DFT results

r2SCAN run on Nb3Al3C (Fd-3m) finished: current spin polarization P (majority minus minority) = 0.00 %, minimum plasma frequency over all directions = 2.55 eV, free-carrier plasma frequency along the direction where it is highest = 2.55 eV, electron mean free path–resistivity product λρ_0 = 25.0 10⁻¹⁶ Ω m², resistivity times electron mean free path along the axis where the product is smallest = 25.0 10⁻¹⁶ Ω m², resistivity scaling figure of merit ρ0 × λ (worst axis) = 25.0 10⁻¹⁶ Ω m²
r2SCAN run on BaRuTeO6 (P312) finished: formation energy = -1.71 eV/atom
HSE06 run on Ga2AlN3 (Cmc21) finished: calculated minimum direct band gap = 3.86 eV [lab value: Ga2AlN3 (alloy, P63mc): band gap = 4.09 eV (film, photoluminescence peak)]
DD-r²SCANH with spin-orbit coupling run on AgZn2BO4 (I-42m) finished: difference between the lowest direct and fundamental band gaps (E_dir − Eg) in DD-r2SCANH = 0.99 eV
r2SCAN run on ordered Mg0.5Cd0.5Se (Pna21), temperature: 300 finished: lattice thermal conductivity along the c axis at room temperature (BTE, r2SCAN) = 5.28 W m⁻¹ K⁻¹
r2SCAN run on ZrZnGa2 (P4/mmm) finished: bulk modulus = 112 GPa
r²SCAN+DMFT at 600 K with no U on the anions, paramagnetic, at long wavelengths run on LiV2O5 (Pmn21) finished: long-wavelength index of refraction from dynamical mean-field theory = 2.48
r2SCAN run on SbP3O9 (Cc), (100) face finished: E_surf = 0.65 J m-2
r²SCAN+U with independent particles and r²SCAN+U's gap, at long wavelengths run on MgV13O18 (P1), gap: own, wavelength: 227, thickness: 500 finished: n(0) (IPA) = 2.96, static birefringence Δn (IPA) = 0.697
HSE06 run on Nd3GaO6 (Cmc21) finished: a-axis lattice thermal conductivity at room temperature (BTE, HSE06) = 3.74 W m⁻¹ K⁻¹, b-axis lattice thermal conductivity at room temperature (HSE06, phonon BTE) = 3.05 W m⁻¹ K⁻¹, lattice thermal conductivity along the c axis at room temperature (BTE, HSE06) = 5.04 W m⁻¹ K⁻¹, cutoff MFP giving half of the total lattice thermal conductivity at room temperature by the BTE with the HSE06 hybrid functional = 51.5 nm, orientation-averaged phonon thermal conductivity at room temperature excluding phonon-isotope scattering (BTE with the HSE06 hybrid functional) = 3.96 W m⁻¹ K⁻¹, four-phonon scattering fraction for heat-carrying phonons at room temperature (BTE, HSE06) = 5.7 %
Boltzmann equation in r²SCAN+U run on MnZrO3 (R3c) (remark: without scattering by spins) finished: ratio of maximum to minimum directional lattice thermal conductivity at room temperature from the Boltzmann transport equation with r2SCAN+U = 1.10, κ_lat along the lowest-conductivity axis (T = 300 K, BTE, r²SCAN+U) = 6.93 W m⁻¹ K⁻¹, mean phonon thermal conductivity κph at room temperature calculated using r2SCAN with a Hubbard U correction = 7.20 W m⁻¹ K⁻¹
r²SCAN+D4 run on Ta4Nb3 (R-3m) finished: mean atomic volume = 17.9 Å3/atom
r²SCAN+U run on ilmenite-type MnSnO3 (R-3) finished: thermal-conductivity-weighted median phonon mean free path Λ50 at room temperature (Boltzmann transport, r2SCAN with Hubbard U) = 60.2 nm, 4-phonon to total scattering rate ratio τ_4ph⁻¹/τ_tot⁻¹ for heat-carrying modes (phonon BTE, r2SCAN+U, 300 K) = 7.0 %
r2SCAN run on Ca3Cu4Zn4 (I-43m), (110) surface finished: E_surf = 1.06 J m-2
a photodiode's simulation (drift-diffusion, with HSE06's gap and AMSET on r²SCAN's bands) run on thortveitite-type Sc2Si2O7 (remark: for evenly absorbed light, since the calculation absorbs none) finished: PD bandwidth = 0.56 GHz, photodiode saturation current density = 166.0 A/cm²
r2SCAN run on Pr3Nd2N4 (P-3m1) finished: middle principal plasma frequency normalised by the highest = 1, solar absorption efficiency of a flat surface = 62 %, T_vis (daylight, 10 nm thick film) = 69 %, plasmonic quality factor −ε1/ε2 at 633 nm = 0.00, 633 nm reflectivity = 16 %, difference in %R between polarizations (λ = 633 nm) = 4 points
r²SCAN+rVV10 run on BaMgBi2 (I4/mmm) finished: transparency bandwidth above the lowest plasmon energy = 0.00 eV, hyperbolic window width ΔE = 1.24 eV, chroma C* = 13, color coordinate L* = 62, a* = -2, CIE 1976 colour parameter b* = -13
r²SCAN+U run on Sr2Ti6O13 (C2/m) finished: mean atomic volume = 12.4 Å3/atom [lab value: volume = 12.38 Å³/atom (diffraction)]
r²SCAN+U+rVV10 run on Y2MoO6 (C2/c) finished: calculated band gap = 2.42 eV
r²SCAN, harmonic run on stannite Cu2CdSnS4 (I-42m) finished: ω_max (r2SCAN) = 356 cm-1, lowest wavenumber of the cell-doubling phonons calculated with r2SCAN (negative if imaginary) = 46 cm-1, ratio of upper to lower edge energy of the lowest-energy phonon gap with the r2SCAN meta-GGA (taken as 1 if gapless) = 1.53, r2SCAN rms vibrational amplitude of Sn per Cartesian direction at 0 K = 0.0384 angstrom, average vibrational frequency of Sn (r2SCAN) = 141 cm-1, ⟨F⟩_Sn (r²SCAN) = 206 N/m
HSE06+D3 run on SnAs4S7 (P-3m1) finished: calculated minimum direct band gap = 0.81 eV, density ρ = 4.49 g/cm3, E_hull (compound itself excluded from the hull) = 134 meV atom⁻¹
r2SCAN run on VFe3Si2 (P-3m1) finished: bulk modulus = 239 GPa
r²SCAN+rVV10 run on Na2In2GeS6 (Cc) finished: formation energy = -0.92 eV/atom
r2SCAN run on Y6CdTl5 (Cmmm), (112) face finished: E_surf = 0.94 J m-2